Simulation summary

BiMg9In15Sn7N32 [Cm, #8]
functional: r2SCAN
volume: 15 A^3/atom

Sc3N2 [P-3m1]
functional: rev-vdW-DF2
volume: 14 A^3/atom

CaIn2 [P63/mmc, #194]
functional: r2SCAN
volume: 27 A^3/atom

Al31SiO48 [R3]
functional: r2SCAN
volume: 9 A^3/atom

NaMnAs [P4/nmm, #129]
functional: r2SCAN
volume: 20 A^3/atom
observed: volume 20.87 Å³/atom (diffraction)

Ca4PbTi3O12 [P-1]
functional: r2SCAN
volume: 12 A^3/atom

Ta2N3F [P21]
functional: r2SCAN
volume: 11 A^3/atom

Ti2Ge [P-62m, #189]
functional: r2SCAN
volume: 16 A^3/atom

Al2VO4 [P4122, #91]
functional: r2SCAN
volume: 10 A^3/atom

VW5B3 [Cm]
functional: r2SCAN
volume: 12 A^3/atom

Nb2GaN [P63/mmc, #194]
functional: r2SCAN
volume: 14 A^3/atom

Pt4InSn [Pmc21]
functional: r2SCAN
volume: 17 A^3/atom

Fe11Co7Al2 [P4/mmm, #123]
functional: r2SCAN
volume: 11 A^3/atom

Ti8Ga4N [P4/mmm, #123]
functional: r2SCAN
volume: 15 A^3/atom

MgVO2 [I41/amd, #141]
functional: r2SCAN
volume: 10 A^3/atom

CaHf3N4 [R-3m]
functional: r2SCAN
volume: 12 A^3/atom

CsK3Ge9 [I4mm, #107]
functional: r2SCAN
volume: 32 A^3/atom

YHf8Al3 [P4/mmm, #123]
functional: r2SCAN
volume: 21 A^3/atom

inverse spinel Mg2SnO4 [Imma, #74]
functional: r2SCAN
volume: 12 A^3/atom

Ca2BeN2 [I4/mmm, #139]
functional: r2SCAN
volume: 14 A^3/atom

Zr2Ta3Re [P63/mmc, #194]
functional: r2SCAN
volume: 20 A^3/atom

Cs3ScNb2O8 [P-3m1, #164]
functional: r2SCAN
volume: 19 A^3/atom

CrB [Cmcm]
functional: r2SCAN
volume: 8 A^3/atom
observed: volume 8.55 Å³/atom (diffraction)

Ca2Pb2ZrTi3O12 [P4, #75]
functional: r2SCAN
volume: 12 A^3/atom

Zr3ZnO [Pm-3m]
functional: r2SCAN
volume: 17 A^3/atom

Lu2Zr2Cu2O [I4/mmm, #139]
functional: r2SCAN
volume: 19 A^3/atom

WTe3O12 [R-3]
functional: r²SCAN+rVV10
volume: 12 A^3/atom

Ta3Co [P4/mmm, #123]
functional: r2SCAN
volume: 16 A^3/atom

Cu2Mg7S8 [P-3m1, #164]
functional: r2SCAN
volume: 17 A^3/atom

Nb8AuIn [P4mm]
functional: r2SCAN
volume: 18 A^3/atom

Lu2Zr4Ga3N3 [Cmcm]
functional: r2SCAN
volume: 17 A^3/atom

Ta8Ge [I4/mmm, #139]
functional: r2SCAN
volume: 18 A^3/atom